C20H14CdO10 (P-1): theory against experiment

### Volume
| source | value | notes |
|---|---|---|
| r²SCAN+rVV10 | 9.5 Å³/atom | calculated |
| measured | 9.88 Å³/atom | 110 K, diffraction |